Computed values

[PBE+D3(BJ)] 4H-SnS2 (P63mc), 2D sheet, 2-layer: ionisation energy = 6.7 eV; vs expt.: SnS2 (P-3m1): ionisation energy 6.44 eV (single crystal, 300 K, slight surface contamination, possible band bending, XPS)
[DFT (PBEsol)] Si4Ge3Sn (P3m1), bismuth-on-tin substitution, 1 out of 4: N(E) within ~0.4 eV of E_F = 0.167 states/eV per atom
[DFT (PBEsol)] GaCo3Fe2 (P4/mmm): C13 = 168.5 GPa, C33 = 293.7 GPa, C44 = 139.6 GPa, largest on-site spin moment = 2.748 Bohr magnetons
[DFT (PBE)] NbC (F-43m): unit-cell parameter a = 4.837 Å, ρ_calc = 6.159 g/cm³, mean nearest-neighbour (NN) spacing = 2.094 Å, shortest interatomic distance d_min = 2.094 Å; vs expt.: NbC (cubic, Fm-3m): density 7.82 g/cm³ (theoretical (fully dense))
[HSE06 hybrid DFT] SnGeSi2O8 (C2): theoretical energy band gap = 5.1 eV
[PET-OMat-S (machine-learned potential)] Ge2TeSe (R3m), (11-20) surface, 10.1 Å film: E_surf = 0.3 J m⁻²
[DFT (PBE)] FeBaF4 (Cmc21), nickel-on-iron substitution, 1 out of 4: theoretical largest gap near E_F = 0.741 eV, theoretical electronic gap between occupied and empty levels = 0.047 eV
[DFT (PBEsol)] Y2InN3 (I4/mmm), Sn substituting for In, 1 in 5: theoretical largest gap near E_F = 0.688 eV, theoretical electronic gap between occupied and empty levels = 0.000 eV
[DFT (PBEsol)] TiSrO3 (P4mm): theoretical energy band gap = 1.8 eV; vs expt.: TiSrO3 (perovskite): band gap 3.2 eV (indirect, approximate)
[HSE06@PBE] rutile-type SiO2: theoretical largest gap near E_F = 7.522 eV, theoretical electronic gap between occupied and empty levels = 7.522 eV; vs expt.: optical gap 8.75 eV (single crystal, 290 K, optical absorption threshold)
[WC] rock-salt LiH (1 1 0) surface, film 5.7 angstroms in thickness (remark: doubtful: it includes the strain energy of another functional's geometry): E_surf = 0.8 J m⁻²
[DFT (PBE)] Ti2SiGe (0 1 0) surface (C2/m), film 7.3 angstroms in thickness: N(E) within ~0.2 eV of E_F = 0.872 states/eV per atom
[DFT (PBE)] Sn2AuPd (11-20) surface (P-3m1), film 4.2 angstroms in thickness: N(E) within ~0.2 eV of E_F = 0.384 states/eV per atom
[DFT (PBE)] AlInP2 (P3m1), neutral indium monovacancy (site 1 of 2), supercell size: 32 atoms (remark: doubtful: the moment doesn't fit the electron count, so bands are partly filled on this k-mesh): total spin moment per cell = 1.143 Bohr magnetons, largest on-site spin moment = 0.292 Bohr magnetons
[DFT (PBE)] Na2CdPb (F-43m): N(E) within ~0.4 eV of E_F = 0.244 states/eV per atom
[revTPSS] VNb2Ta3N6 (P3) (remark: doubtful: it includes the strain energy of another functional's geometry): formation energy referenced to the P-6 phases of TaVN2 and TaNbN2 = 9.153 meV per atom